ordered In0.5Ga0.5Se in R3m, under 4 GPa pressure / PBEsol+D3(BJ) / calculated minimum direct energy gap: 0.427 eV
PtO2 (platinum dioxide) in P63mc, [1-100] axis strained by -3%, remaining dimensions unchanged / PBE+D3(BJ) / calculated minimum direct energy gap: 1.882 eV
rock salt magnesium sulfide / GLLB-SC / calculated minimum direct energy gap: 6.168 eV
β-germanium nitride in P63/m / GGA-PBEsol / calculated minimum direct energy gap: 1.892 eV
high quartz (silica), ε_biax = -1% in the (0001) plane / PW91 / calculated minimum direct energy gap: 5.772 eV [lab value: unstrained SiO2 (P42/mnm): optical gap 8.75 eV (single crystal, 290 K, optical absorption threshold)]
Ba3ZrTi2O9 in Pmm2, +2% uniaxial strain along [001] / HSE / calculated minimum direct energy gap: 4.144 eV
GeS (germanium monosulfide), nanosheet / DFT-LDA / calculated minimum direct energy gap: 1.436 eV
GeSc2Se2Te2 in I-4m2, +2% equibiaxial strain in (001), other strain components zero / GGA-PBEsol / calculated minimum direct energy gap: 0.439 eV